VW2GeSi5 [I4mm] | DFT-PBEsol | density of states within about 0.4 eV of the Fermi level 0.262 states/eV per atom
SbTaO4 [Pnna] | DFT-HSE06 | lattice constant a 5.557 Å | lattice constant b 11.88 Å | lattice constant c 4.977 Å; vs measured: a = 4.916, b = 11.78, c = 5.542 Å (diffraction, on the paper's own axes)
ordered Mg0.5Zn0.5Hf0.5Zr0.5 [P4mm] | BLYP (remark: doubtful: it includes the strain energy of another functional's geometry) | energy of formation -0.11 eV/atom
BaAuGe [P-6m2], (11-20) surface, 4.4 Å film | r²SCAN+SOC (remark: doubtful: it includes the strain energy of another functional's geometry) | surface energy 0.72 J/m2
TiW4Si10 [I4/mmm], Al-for-Si substitution (site 5 of 5), 5% Al | rVV10+SOC | density of states within about 0.4 eV of the Fermi level 0.253 states/eV per atom
Au3Cu4 [Fmmm] | DFT-r2SCAN | density of states within about 0.4 eV of the Fermi level 0.270 states/eV per atom
ZrVS2Se2 [P2/m], two-dimensional structure, 2 layers | rev-vdW-DF2 | density of states within about 0.2 eV of the Fermi level 0.535 states/eV per atom | spin polarisation near the Fermi level 74.75 % | largest spin moment on one atom 1.056 μB
NbFeIrAl [F-43m], neutral Nb-site vacancy, 32-atom cell | DFT-PBEsol | density of states within about 0.4 eV of the Fermi level 0.545 states/eV per atom | spin polarisation near the Fermi level 46.03 % | net spin moment of the cell 2.804 μB | largest spin moment on one atom 0.568 μB
CaCuO2 [Cmcm] | DFT-HSE06 | density of states within about 0.4 eV of the Fermi level 0.113 states/eV per atom
CsSc2F7 [Cmmm], neutral F interstitial, 30-atom cell, from the pure elements | WC (remark: doubtful: it includes the strain energy of another functional's geometry) | defect formation energy 0.24 eV
Ca2CrSbO6(010) slab [P21/c], 11.0 Å film | WC | largest spin moment on one atom 2.568 μB
ordered Ba0.5Sr0.5SnF6 [R-3m] | DFT-r2SCAN | volume 14.4 Å³/atom
Cd5HgS2Se4 [P3] | SevenNet-0 (machine-learned potential) | bulk modulus 46 GPa
YbPd2Si2 [I4/mmm], neutral H interstitial, 25-atom cell | DFT-r2SCAN | density of states within about 0.4 eV of the Fermi level 0.458 states/eV per atom
Cd2ZnHg3S5Te [P1] | DFT-HSE06 | mean distance from Hg to its 4 nearest neighbours 2.613 Å
ordered CdS0.8Se0.2(100) slab [I-4], 4.6 Å film | r²SCAN+rVV10 | electron affinity 4.57 eV
Ag5Al3, (100)-oriented film, about 9 Å thick ({103} on the underlying tetragonal axes), with Au for the outermost Ag | HSE12 | work function 4.54 eV
ordered ZnS0.125Se0.125Te0.75 [Pmm2], neutral Zn-site vacancy (next to 1 S, 1 Se and 2 Te), 32-atom cell, from the pure elements | DFT-HSE06 (remark: doubtful: it includes the strain energy of another functional's geometry) | defect formation energy 3.33 eV
ordered Si0.5Sn0.5(100) slab [Pnnm], 12.0 Å film, hydrogen-capped | mBEEF | calculated smallest direct gap 1.627 eV
Cu3AgZn2Sn2S8 [P1] | DFT-PBEsol | energy of formation -0.43 eV/atom
ordered Mg0.5Zn0.5La2Ag [C2/m] | optB88-vdW | density of states within about 0.4 eV of the Fermi level 1.108 states/eV per atom
ordered Na0.5Li0.5O(11-20) slab [P63/mmc], 4.9 Å film | DFT-PBEsol | surface energy 0.78 J/m2
Nb4InTe4Se4(001) slab [F-43m], 5.5 Å film | DFT-HSE06 | density of states within about 0.2 eV of the Fermi level 0.785 states/eV per atom
PbRuTeO6(11-20) slab [P312], 7.9 Å film | DFT-r2SCAN (remark: doubtful: it includes the strain energy of another functional's geometry) | surface energy 0.76 J/m2